First-principles data

Compound; Space group; Theory; Remark; Volume [Å³ per atom]; experiment
CGe3; #44; PBEsol; -; 17.2; -
CuPtSb; #64; MACE-MPA-0 (machine-learned potential); -; 18.0; -
C4NTi3Zr2; #71; PET-OMat-S (machine-learned potential); -; 11.3; -
Hf3Ti2W; #65; r2SCAN+SOC; -; 19.5; -
Li2Sc2Ti3RuO12; P1; PBEsol; -; 10.1; -
RbSTl; #12; PBEsol; -; 34.4; -
AuBr2Cl2Na5; #12; SOGGA; -; 24.2; -
Al5AsInN5; #8; PET-OMat-S (machine-learned potential); -; 13.1; -
SrTaNiAs2; F222; PBEsol; -; 20.0; -
Nb2S8VW; #25; rVV10; -; 19.3; -
ordered Cd0.2Hg0.2Mg0.5Zn0.1Se; #6; PET-OMAD-S (machine-learned potential); -; 26.7; -
BaO6Ta2; #162; LDA; -; 15.0; -
BaCoO8Te2; #12; r2SCAN+rVV10; -; 15.7; -
YbAsO4; I41/amd; HSE06; -; 12.5; volume 12.64 Å³/atom (293 K, diffraction)
MoNbSe4; #51; BEEF-vdW; -; 22.8; -
Cu2IrMg3; #164; PBEsol; -; 14.8; -
Ag3AuBi2In2Sn2; #156; r2SCAN; -; 28.7; -
Ta2MoGa2; P4/mbm; SG4; -; 15.8; -
MnP-type GePd; -; PBEsol; -; 15.8; volume 15.75 Å³/atom (diffraction)
moganite (O2Si); -; rigid-ion Morse (force field); doubtful; 12.1; volume 12.67 Å³/atom (298 K, diffraction)
Ba3BiNa3Sb2; #189; PBEsol; -; 34.7; -
AuNb10Pt; #2; HSE06; -; 17.5; -
AlLiS2; #160; r2SCAN; -; 17.4; -
CoRuTa; #74; PBEsol; -; 13.7; -